1. hexagonal IrMn3 [P63/mmc], uniaxially strained by -1.5% along [1-100]: GGA-PBE mean transverse strain 0.428 %
2. rhombohedral ordered ZnS0.6Se0.4 [R3m]: r²SCAN mean electron effective mass 0.17 m_e
3. trigonal BiInNiZn [P3m1], (0001)-plane biaxial strain: +1.5%, cell clamped out of plane: SCAN density of states within about 0.2 eV of the Fermi level 0.385 states/eV per atom, mean Fermi velocity 8.002 10⁵ m/s
4. orthorhombic O4TaTi [Pmn21]: GGA-PBE formation energy -2.82 eV/atom
5. diamond-cubic Ge [Fd-3m]: GFN1-xTB (tight binding) (remark: without LO-TO splitting) highest zone-center phonon frequency 229 cm-1; vs expt.: highest zone-centre phonon 300 cm⁻¹ (at room temperature, by Raman spectroscopy, on intrinsic Ge)
6. Ti2Nb3VN6 [P3m1], +3% biaxial strain in the (0001) plane, other dimensions held: GGA-PBEsol density of states within about 0.4 eV of the Fermi level 0.567 states/eV per atom, energy relative to the unstrained cell 35.63 meV/atom, mean in-plane stress, positive in tension 18.46 GPa
7. trigonal BiBr3 [P-31m]: HSE06@PBE theoretical band gap 3.32 eV
8. Te2W, 2D sheet, uniaxial strain of +3% parallel to the shortest primitive vector, no Poisson relaxation: Stillinger-Weber (force field) energy relative to the unstrained cell 8.628 meV/atom, uniaxial stress, positive in tension 2.446 N/m
9. spinel Co3O4, (111)-plane biaxial strain: +2.4%, cell clamped out of plane: GGA-PBEsol net magnetic moment 0.00 μB/atom
10. monoclinic La3O6Y [Cm], -1% isotropic strain within the (001) plane: PET-OMat-S (machine-learned potential) volume 15.7 Å³/atom
11. Ga8Te2Se3S3 [P3m1]: MACE-MPA-0+D3(BJ) (machine-learned potential) formation energy -0.54 eV/atom
12. trigonal Al3As2Sb [P3m1]: MACE-MPA-0 (machine-learned potential) (remark: without LO-TO splitting) highest zone-center phonon frequency 347 cm-1
13. hexagonal CdGeLu [P63mc]: AM05 (remark: doubtful) formation energy -0.40 eV/atom
14. monoclinic ordered Hf0.25Zr0.25Ti0.5Si2 [Cm]: PET-OMAD-S (machine-learned potential) formation energy -0.68 eV/atom
15. monoclinic Mo4Ta3 [C2/m]: GGA-PBE density of states within about 0.2 eV of the Fermi level 0.495 states/eV per atom
16. trigonal Al2HfMgO6 [P-3m1]: r²SCAN (remark: doubtful) hole mass (harmonic mean over directions) 2.029 m_e